Simulation summary

1. Cu2Ni3Pd2 (Cm, no. 8): MACE-MPA-0 (machine-learned potential) E_form 0.02 eV atom⁻¹
2. Pd2Cu4Ag (Cm): EAM (force field) atomic volume 13.7 Å³ per atom
3. Y5Ir4In (P4/mmm): r2SCAN-L near-Fermi-level density of states (DOS, window half-width ≈ 0.4 eV) 0.481 states/eV per atom
4. Tl2MnCl2Br4 (I4/mmm): r2SCAN+rVV10 CBM effective mass 0.61 mₑ
5. NiSi (Pmmn), (110) surface, 8.8 Å film: DFT-r2SCAN electron work function 4.83 eV; vs experiment: NiSi (Pnma): work function = 4.82 eV
6. Co3NiSi8 (P4/mmm), Mn substituting for Co (site 1 of 2), 1 in 12: DFT (LDA) near-Fermi-level density of states (DOS, window half-width ≈ 0.4 eV) 0.350 states/eV per atom
7. Mg2CdSe3 (Cc, no. 9), (010) facet, 12.7 Å thick layer: DFT (LDA) electron affinity 4.23 eV
8. MoZn3 (P63/mmc, no. 194), (0001) facet, 6.6 Å thick layer: SG4 (remark: doubtful: it includes the strain energy of another functional's geometry) surface energy γ 1.93 J m-2
9. Cs2ZnCl2F3 (Cmmm): SevenNet-l3i5 (machine-learned potential) elastic Debye temperature θD 178.2 K
10. ordered GaTe0.5Se0.5 (P2/m, no. 10): SCAN+rVV10 reciprocal of the direction-averaged inverse hole effective mass 0.193 mₑ
11. HfTiN (C2/m): DFT-r2SCAN near-Fermi-level density of states (DOS, window half-width ≈ 0.4 eV) 0.629 states/eV per atom
12. GeP (P-3m1, no. 164), sheet, N = 4 layers: HSE06+D3(BJ) calculated band gap 0.00 eV; vs experiment: bulk GeP (C2/m): band gap = 0.9 eV